First-principles data

compound  space group  system  functional  calculated band gap Eg [eV]  measured
TaNi2ScO6  R3  -  HSE12s  5.68  -
Al3Ag3Co2  P4/mmm  pressurized to 5 GPa  HSEsol  0.00  -
PtPd2Y3Li3Si3  Cm  Imm2 ordering  DFT (LDA)  0.71  -
IrCoRhAl4  Amm2  -1% biaxial strain in the (001) plane  optB86b-vdW  0.00  -
inverse spinel dimagnesium titanate  Imma  (001) biaxial strain, ε = +3%  B3LYP  4.56  -
Al2Bi2BaO7  R32  uniaxial ε_[0001] = -3%, ε⊥ = 0  DFT-HSE06  4.54  -
SrNaSb  P6_3/mmc  +0.5% axial strain in the [1-100] direction  DFT-HSE06  0.26  -
Pt2Hf2S6TeSe  P1  at the lattice parameters of Ti2Pt2S6TeSe  HSE06+D3(BJ)  0.67  -
BT2  C2/m  -  DFT-HSE06  3.35  BaTi2O5 (C2): optical gap = 3.4 eV (roughly, at an unstated temperature, from the optical absorption edge, on a single crystal)
GeO2  Pbca  -  DFT-PBEsol  1.98  GeO2 (rutile, P42/mnm): band gap = 4.68 eV
VCoO4  Cmmm  -  BLYP  0.00  -
Fe3UB2  P6/mmm  (0001) biaxial strain, ε = +1.5%  M06-SX  0.00  -
AgCuSbO3  Pc  at the lattice parameters of CuAgBiO3  DFT-HSE06  2.21  -
ordered HgS0.25Te0.75  P-43m  (001) biaxial strain, ε = -1.5%  DFT-HSE06  0.00  -
ZnCu3Au4  I4/mmm  -  DFT (LDA)  0.00  -
Ga3Al3N4P2  P3m1  -  DFT-HSE06  0.00  -
θ-Al2Cu  I4/mcm  +2.4% biaxial strain in the (100) plane, other dimensions held  r2SCAN+D3(BJ)  0.00  unstrained Al2Cu (Al2Cu type, I4/mcm): band gap = 0 eV (a metal, no gap)
A7 elemental phosphorus  -  +1% axial strain in the [1-100] direction  rev-vdW-DF2  0.00  unstrained P (black phosphorus, Cmce): band gap = 0.31 eV (single crystal, literature experiment)
C7H6N4O  P-1  -  vdW-DF-C09  2.10  -
zinc gallium oxide spinel  -  uniaxial ε_[001] = +1.6%, ε⊥ = 0  DFT (LDA)  2.45  -
ordered Ge0.5Si0.5O2  Cmmm  at the lattice parameters of SnSiO4  DFT-HSE06  2.96  -
C4H10N2O4  P2_12_12_1  -  DFT (LDA)  4.70  optical gap = 5.1 eV (single crystal, UV-vis absorbance and diffuse reflectance edge)
Cu3AgCd2Si2Se4Te4  C2  on the lattice of Cu3AgCd2Si2S4Te4  DFT-HSE06  1.26  -
OsK2O2F4  C2/m  -  DFT-HSE06  3.22  -
COSe  R3m  at the lattice parameters of COS  HSE06+D3(BJ)  4.92  -
Cd3Be5S4Se4  P3m1  -  DFT-HSE06  1.72  -
IrAgCu2Ga4  P3m1  -  DFT-HSE06  0.00  -
zinc-blende BeSe  F-43m  -2% biaxial strain in the (111) plane  DD-PBE0  3.44  unstrained BeSe (adamantine, F-43m): band gap = 4.3 eV (300 K)
Pd2MgCaSi2  P-3m1  -  optB88-vdW  0.00  -
NiPdFe3Mn3  Cmcm  pressurized to 3 GPa  DFT-PBEsol  0.00  -
calcium metatantalate  P4/mmm  -  DFT (LDA)  2.02  CaTa2O6 (phase not stated): band gap = 4.0 eV
Al6CoLa  P4/mmm  -  HSE03  0.00  -